crystal	space group	observed	method	volume [Å³/atom]
Fe2WO6	Aea2, #41	Fe2WO6 (Pbcn): volume 10.59 Å³/atom (diffraction)	r²SCAN+U	14.6
BaCrSb	P4/nmm, #129	-	r²SCAN+rVV10	30.0
BaV3Rh5	C2/m	-	r²SCAN	18.6
LiHgPb2	R-3m, #166	-	r²SCAN	27.0
Ni3Ga2As	P-6m2	-	r²SCAN	13.9
CuGaO3	Immm, #71	-	r²SCAN	10.7
PdGaAl	F-43m	-	r²SCAN	17.1
Cs3Hg2SnBi	P21/m	-	r²SCAN	46.6
Sr2La2O5	C2/m	-	r²SCAN	17.3
Al2N	Pc	-	r²SCAN	12.6
ScMnSi	Pnma, #62	-	r²SCAN	16.6
CsCuCoF6	C2/c, #15	-	r²SCAN+U	15.3
Cu2Hg2SnO5	C2/c, #15	-	r²SCAN+rVV10	17.2
Li7O2	P21/m, #11	-	r²SCAN	12.7
CuZr2O5	P21/c, #14	-	r²SCAN	11.4
As2TeS2	R-3m, #166	-	r²SCAN+rVV10	22.9
Nb2VO4	Pbcn, #60	-	r²SCAN+U	11.5
GeS3	I212121, #24	-	r²SCAN+rVV10	23.9
PbSnSe3	Pnma, #62	-	r²SCAN+rVV10	26.9
Y4Zr4O5N4I6	I-4m2, #119	-	r²SCAN+rVV10	21.4
BaLaO2	R-3m, #166	-	r²SCAN	18.9
SrCuS2O6	P21, #4	-	r²SCAN	13.6
SrZrNSF	P4/nmm, #129	-	r²SCAN	19.4
Co4Si3	P21, #4	-	r²SCAN	10.7